{"compound": "tetragonal Ru3Ta2", "space_group": "I4/mmm", "method": "DFT-r2SCAN", "mean atomic volume [Å^3/atom]": 15.6}
{"compound": "Pd5AuAg2", "space_group": "P2/m", "method": "DFT-HSE06", "mean atomic volume [Å^3/atom]": 15.9}
{"compound": "rhombohedral Ba2BN2I", "space_group": "R-3m", "method": "LAK", "mean atomic volume [Å^3/atom]": 27.9}
{"compound": "trigonal silicon phosphide", "space_group": "P-3m1", "system": "biaxial ε∥ = -2%, (0001) plane", "experiment": "unstrained SiP (Cmc21): volume 20.64 Å³/atom (293 K, diffraction)", "method": "r2SCAN+rVV10", "mean atomic volume [Å^3/atom]": 20.2}